Calculated properties

With r²SCAN+rVV10, we obtain for SrSc₂Te₄ (space group Pnma) a formation enthalpy of -1.6 eV atom⁻¹.

Calculations on BaNb₄O₁₁ (space group P6₃22) with HSE yield a net magnetization of 0.0 μB/atom.

With PET-MAD, we obtain for α-boron trioxide(01-11) surface an E_ads(H₂O, molecular) (MLIP energies and geometries) of -1.08 eV.

With HSE, we obtain for SnGe₂O₆ (space group C2) a calculated bandgap of 4.5 eV.

Calculations on a Cl interstitial defect in Hg₃ZnS₄ (space group P-43m) with a hydrogen-like model (on r²SCAN+rVV10's band mass) (remark: a hydrogen-like estimate) yield a donor transition level below the conduction band minimum of 0.00 eV and a depth ΔE of the deepest defect level from the closer of Ec and Ev of 0.00 eV.

Calculations on the (11-22) surface of Zr6O (space group P-31m) with r²SCAN yield a WF of 3.4 eV.

Calculations on zircon-type lutetium orthovanadate (space group I4₁/amd) with r²SCAN+rVV10 yield a G-modulus of 59 GPa and an E of 157 GPa.

Calculations on the (112) surface of MnPd3Cu4 (space group Immm) with r²SCAN yield a WF of 4.5 eV.

With r²SCAN0, we obtain for TlMg₈Sc₁₅O₃₂ (space group R-3m) (treated as non-magnetic) a theoretical density of 3.95 g/cm³.

Calculations on Zr₉O₂N₄ (space group P-3c1) with r²SCAN yield a net magnetization of 0.0 μB/atom.

With HSE, we obtain for CaCrTeO₆ (space group P-31c) a calculated bandgap of 2.8 eV.

With PBE0, we obtain for LiSrHf7O16 (space group P1) (remark: the magnetic order is undecided) a net magnetization of 0.0 μB/atom.

Calculations on Sc₅S₇ (space group C2/m) with GGA-PBEsol yield an average surface energy of the equilibrium crystal shape of 0.65 J m⁻², a Wulff area ratio A_{hkl}/A_total for the dominant form of 46 %, a Wulff shape flatness of 1.14, an elongation ratio of the Wulff shape of 1.04, a sphericity of the equilibrium crystal shape of 0.88 and an E_f of a 5 nm nanoparticle of -1.873 eV atom⁻¹.

With r²SCAN, we obtain for D03 Fe₃Ge a theoretical density of 8.38 g/cm³, a formation energy with respect to competing phases of 65 meV atom⁻¹, an E_coh of 4.48 eV atom⁻¹ and an electronic DOS g(EF) of 0.71 per eV per atom.

With r²SCAN, we obtain for Ti₄GeN₂ (space group P6₃/mmc) a formation enthalpy of -1.3 eV atom⁻¹.

With r²SCAN, we obtain for B2 cobalt aluminide a formation enthalpy of -0.5 eV atom⁻¹. As measured, CoAl (Pm-3m) has a formation enthalpy of -110 kJ/mol (thermochemical measurement).

Calculations on CaPr₂Te₄ (space group I-42d) with r²SCAN+rVV10 yield a formation enthalpy of -1.8 eV atom⁻¹.

With HSE, we obtain for K₃GaS₃ (space group P2₁/c) a calculated bandgap of 3.8 eV.

Calculations on Sc₅S₂ (space group C2/c) with r²SCAN+rVV10 yield a G-modulus of 23 GPa and an E of 62 GPa.

Calculations on YTOS (space group I4/mmm) with r²SCAN+rVV10 yield a theoretical density of 4.28 g/cm³, a formation energy with respect to competing phases of -32 meV atom⁻¹ and an E_coh of 6.77 eV atom⁻¹.

Calculations on NbIr (space group Pmma) with r²SCAN yield a theoretical density of 14.92 g/cm³, a formation energy with respect to competing phases of 7 meV atom⁻¹, an E_coh of 7.33 eV atom⁻¹ and an electronic DOS g(EF) of 0.77 per eV per atom. In the lab, NbIr (L1_0, P4/mmm) shows a density of 15.2 g/cm³.

Calculations on LaHg2 (space group P6/mmm) with r²SCAN+rVV10 yield a maximum atomic magnetic moment μ_max of 0.14 μ_B, a magnetization of 0.04 T, a modulus of the electron spin polarization P(EF) of 25 % and a lowest energy among non-FM spin configurations, referenced to FM of 8 meV per magnetic atom.

With r²SCAN, we obtain for Nb₄MoSn₂Si(100) surface (space group I4/mcm) a γ_surf of 1.9 J m⁻².

With r²SCAN, we obtain for YPd₂Si₂(112) surface (space group I4/mmm) a WF of 4.3 eV.